GW (G0W0@PBE) gives B2 CsBr a calculated band-gap energy of 6.38 eV. When it is measured, the band gap is 7.3 eV.